Relaxed structures from a DFT study of InSb (F-43m) with C on 3.12% of the In sites (4.5×10²⁰ cm⁻³); periodic array of neutral dopants, at the undoped r2SCAN+rVV10 lattice

They can include metastable forms, forms that only their symmetry keeps from distorting, and reference structures, such as a clean host or a free molecule. Many lattices were held, and may come from another functional.

A doped cell (1 C, 31 In and 32 Sb atoms), relaxed in r2SCAN on the undoped crystal's lattice:
64
Lattice="13.0415 0 0 0 13.0415 0 0 0 13.0415" pbc="T T T"
C 0 0 0
In 6.521 0 0
In 9.878 3.163 0.007
In 0 6.521 0
In 6.521 6.521 0
In 3.163 9.878 0.007
Sb 1.355 1.355 1.355
Sb 11.686 11.686 1.355
Sb 8.149 1.631 1.631
Sb 4.843 4.843 1.607
Sb 11.41 4.892 1.631
Sb 1.631 8.149 1.631
Sb 8.198 8.198 1.607
Sb 4.892 11.41 1.631
In 9.878 0.007 3.163
In 13.034 3.163 3.163
In 0.007 9.878 3.163
In 3.163 13.034 3.163
In 6.505 3.261 3.261
In 3.261 6.505 3.261
In 9.781 6.537 3.261
In 6.537 9.781 3.261
Sb 4.843 1.607 4.843
Sb 1.607 4.843 4.843
Sb 11.434 8.198 4.843
Sb 8.198 11.434 4.843
Sb 11.41 1.631 4.892
Sb 8.152 4.889 4.889
Sb 4.889 8.152 4.889
Sb 1.631 11.41 4.892
In 0 0 6.521
In 6.521 0 6.521
In 3.261 3.261 6.505
In 9.781 3.261 6.537
In 0 6.521 6.521
In 6.521 6.521 6.521
In 3.261 9.781 6.537
In 9.781 9.781 6.505
Sb 1.631 1.631 8.149
Sb 11.41 11.41 8.149
Sb 8.198 1.607 8.198
Sb 11.434 4.843 8.198
Sb 4.889 4.889 8.152
Sb 1.607 8.198 8.198
Sb 8.152 8.152 8.152
Sb 4.843 11.434 8.198
In 6.537 3.261 9.781
In 3.261 6.537 9.781
In 9.781 6.505 9.781
In 6.505 9.781 9.781
In 3.163 0.007 9.878
In 0.007 3.163 9.878
In 13.034 9.878 9.878
In 9.878 13.034 9.878
Sb 4.892 1.631 11.41
Sb 8.198 4.843 11.434
Sb 1.631 4.892 11.41
Sb 11.41 8.149 11.41
Sb 4.843 8.198 11.434
Sb 8.149 11.41 11.41
Sb 11.686 1.355 11.686
Sb 1.355 11.686 11.686
In 3.163 3.163 13.034
In 9.878 9.878 13.034
